DFT results

The (010) face of Ca₂ZrSnS₆ (space group No. 14) (3.5 Å thick film) was studied in r2SCAN, where its electron affinity equals 4.36 eV.
Within HSE06, Zn_Cu in YbCuBi (space group No. 36) (1 out of 8) (remark: doubtful) is found to have a density of states N(E) averaged over approximately EF ± 0.4 eV of 0.167 states/eV per atom.
Within HSE06, Sc6PtTe2 (space group P-62m) (remark: doubtful: it includes the strain energy of another functional's geometry) is found to have a formation enthalpy of -0.99 eV atom⁻¹.
Within vdW-DF2, Ge_Sb (5-fold site) in CuTi₂Sb₃ (space group No. 115) (1 out of 12) (remark: doubtful: it includes the strain energy of another functional's geometry) is found to have a substitution energy E_sub of 0.28 eV.
Within r²SCAN-L, Pt_Nb in 2H-NbSe₂ (1 out of 8) (remark: doubtful: the average over energy may be far from the value at the Fermi level itself, and can even change the other way) is found to have a density of states N(E) averaged over approximately EF ± 0.4 eV of 0.513 states/eV per atom.
A neutral Mo vacancy (site 4 of 5) in TaMo7N8 (space group Cm) (32-atom cell) was studied in PBEsol, where its average outward breathing displacement of the defect's nearest neighbours equals 0.004 Å and its largest host-atom relaxation distance equals 0.113 Å.
Within r²SCAN+rVV10, TaCo8 (space group I4/mmm) is found to have a density of states N(E) averaged over approximately EF ± 0.4 eV of 0.943 states/eV per atom, a spin polarization near the Fermi level of -61.04 % and a largest single-site spin moment (m_max) of 1.694 μB.
In the lab, KTaO3 (Pm-3m) shows a volume of 12.69 Å³/atom (298 K, diffraction). KTaO₃ (space group No. 221) was studied in mBEEF, where its volume equals 12.7 A^3/atom.
Within HSE06, the (100) face of VP (space group No. 109) (14.1 Å thick film) is found to have a calculated electronic band gap of 0.00 eV.
Within r2SCAN, Mn_Mo in WMoSn (space group No. 139) (1 out of 10) is found to have a density of states N(E) averaged over approximately EF ± 0.4 eV of 0.388 states/eV per atom.
Within r2SCAN, Sc_Hf in Hf₂MnPd₉ (space group No. 123) (1 out of 4) is found to have an a-axis length of 3.963 Å, a unit-cell edge length c of 11.83 Å, an average distance from the dopant site to its 12 nearest neighbors of 2.808 Å and a relative change in volume per atom of -0.135 %.
Within vdW-DF2, Ag_Pd (next to 2 Co, 5 Ni and 5 Pd) in Co₂Pd₃Ni₃ (space group No. 8) (1 out of 9) (remark: doubtful: it includes the strain energy of another functional's geometry) is found to have a substitution energy E_sub of 0.37 eV.
Within PBEsol, neutral Ni_Ge (next to 3 Ge, 2 Ni, 1 Pt and 3 Zr) in Zr₂PtNiGe₄ (space group No. 6) (32-atom simulation cell) is found to have an average outward breathing displacement of the defect's nearest neighbours of -0.074 Å and a largest host-atom relaxation distance of 0.303 Å.
Ti2Ru2NiAl (space group P3m1) was studied in PBEsol, where its density of states N(E) averaged over approximately EF ± 0.4 eV equals 0.734 states/eV per atom.
Neutral V_S (site 4 of 7) in Pt₃SnSeS₇ (space group No. 8) (24 atoms per supercell, pure elements as reference) was studied in LDA (remark: doubtful: it includes the strain energy of another functional's geometry), where its formation energy equals 2.65 eV.
Within HSE06, the (101) face of Ti₂Te (space group No. 139) (13.0 Å thick film) is found to have a density of states N(E) averaged over approximately EF ± 0.2 eV of 0.694 states/eV per atom.
A neutral Ga vacancy in Ba2PtGa (space group R3m) (28-atom cell, from the pure elements) was studied in PET-MAD-S 1.6 (machine-learned potential), where its formation energy equals 1.05 eV.
Within PBEsol+D3(BJ), the (010) face of CaCuBi (space group No. 62) (11.5 Å thick film) is found to have an ionization potential of 3.25 eV.
ScIrGa (space group No. 62) was studied in PBEsol, where its volume equals 16.6 A^3/atom.
Within SevenNet-l3i5 (machine-learned potential), Co₅Cu₂Al₇ (space group No. 123) is found to have a shear modulus (VRH average) of 58.58 GPa, a VRH Young's modulus of 156.7 GPa, an elastic stiffness coefficient c11 of 220.9 GPa, an elastic stiffness coefficient c12 of 143.0 GPa, an elastic stiffness coefficient c13 of 140.9 GPa and an elastic stiffness coefficient c33 of 174.4 GPa.
Within r2SCAN, a neutral K vacancy in KAlS2 (space group C2) (32-atom cell) is found to have a calculated largest gap near EF of 3.992 eV and a calculated energy gap between occupied and unoccupied states of 0.000 eV.
Within HSE06, neutral W_Ta (next to 9 Ta and 5 W) in Ta₄W₃ (space group No. 139) (35-atom simulation cell, W-rich chemical potentials) (remark: doubtful: it includes the strain energy of another functional's geometry) is found to have a formation energy of -0.24 eV.
Within r2SCAN, Ir₃Fe₂Ni₂ (space group No. 63) (remark: doubtful) is found to have a mixing energy relative to Ir₃Ni₄ and Ir₃Fe₄ in the I4/mmm structure of -41.13 meV atom⁻¹.
CaGe2O5 (space group Pbam) was studied in LDA (remark: doubtful: it includes the strain energy of another functional's geometry), where its formation enthalpy equals -2.49 eV atom⁻¹.